First-principles data

Calculations on phenacite (beryllium orthosilicate) with r2SCAN yield a stabilisation energy of the self-trapped hole relative to the delocalised hole of 0.90 eV and an energy of the self-trapped hole level above the valence band maximum of 2.34 eV. With r2SCAN, we obtain for C6 Cr2 Te4 Zr1 (P-3m1, no. 164) a cell volume per atom of 20 Å^3/atom. With r2SCAN, we obtain for In1 Mn1 Pd4 (P21/m, no. 11) a density ρ of 10.50 g/cc, a ΔE vs. competing phases of 21 meV atom⁻¹, a cohesion energy of 4.17 eV atom⁻¹ and a total density of states (TDOS) at E_F of 0.38 per eV per atom. Calculations on the N4 Pt2 Ti5 (01-14) surface (P-3m1, no. 164) with LDA yield an electron work function of 3.8 eV. Calculations on Ag2 C16 Eu1 N12 Ni1 (Pm, no. 6) with r2SCAN+rVV10 (remark: the magnetic order is undecided) yield a net magnetization of 0.2 μB per atom. With r2SCAN, we obtain for Ag2 Pt1 S1 (Cmcm, no. 63) a density ρ of 10.46 g/cc, a ΔE vs. competing phases of 119 meV atom⁻¹, a cohesion energy of 3.75 eV atom⁻¹ and a total density of states (TDOS) at E_F of 0.13 per eV per atom. With r2SCAN, we obtain for the inverse spinel diiron nickel tetraoxide (121) surface (Imma, no. 74) (remark: may be polar) a specific surface energy of 1.5 J/m^2. Calculations on ZnTiN2 (zinc titanium nitride) (P21, no. 4) with derived from HSE06, and from the study of doping limits (r2SCAN+rVV10, against HSE06's band edges) yield a Fermi energy range ΔE_F between the two doping limits of 0.65 eV. Calculations on Al15 O40 Sb1 Ti8 (Pm, no. 6) with HSE06 yield a cell volume per atom of 10 Å^3/atom. Calculations on Al2 La1 N3 (Cmc21, no. 36) with DD-RSH-CAM with spin-orbit coupling yield a calculated lowest direct band-to-band transition energy minus band gap in DD-RSH-CAM of 0.16 eV. Calculations on Hg2 Mg4 Rh5 (I4/mmm, no. 139) with r2SCAN yield an E_f of -0.3 eV atom⁻¹. Calculations on the B2 S1 W5 (001) surface (I4/mcm, no. 140) with r2SCAN yield a specific surface energy of 1.3 J/m^2. Calculations on AlF3 (aluminium trifluoride) (P4/nmm, no. 129) with r2SCAN yield a cell volume per atom of 12 Å^3/atom. Measurements on it find a volume of 11.63 Å³/atom (diffraction). Calculations on Cu1 Mn3 O7 (P-1, no. 2) with r2SCAN+U yield a bulk modulus B of 111 GPa. With r2SCAN, we obtain for the (0001) surface of ThRuAlH2 (P63/mmc) a specific surface energy of 1.4 J/m^2. With r2SCAN, we obtain for Au2 Ta1 (I4/mmm, no. 139) a density ρ of 18.41 g/cc, a ΔE vs. competing phases of 134 meV atom⁻¹, a cohesion energy of 4.90 eV atom⁻¹ and a total density of states (TDOS) at E_F of 0.54 per eV per atom. Calculations on SiS2 (P21/c) with r2SCAN+D4 yield an interlayer sliding barrier of 1.11 meV/Å^2 and a barrier height for layer gliding (at the higher-barrier gap where there are two) of 1.11 meV/Å^2. With r2SCAN, we obtain for Be1 Se3 Zn2 (Cmc21, no. 36) an E_f of -0.9 eV atom⁻¹. Calculations on Pd1 Pt1 S2 (P42/m, no. 84) with r2SCAN+rVV10 yield a bulk modulus B of 149 GPa. With HSE06, we obtain for Sr3Y4O9 (C2/m) a calculated band gap E_g of 4.8 eV. With r2SCAN, we obtain for Ga1 In1 Ni1 Yb1 (Pnma, no. 62) a cell volume per atom of 19 Å^3/atom. Calculations on CuP2O6 (cupric metaphosphate) (C2/c, no. 15) with r2SCAN+U+rVV10 yield an E_f of -2.1 eV atom⁻¹. Calculations on Ag4 Al3 Te16 Tl1 Zn8 (P-4m2, no. 115) with HSEsol yield a calculated band gap E_g of 1.5 eV. With HSE06, we obtain for Bi12TiO20 (I23) a calculated band gap E_g of 3.5 eV. Experimentally, it has a band gap of 3.1 eV (sillenite, single crystal).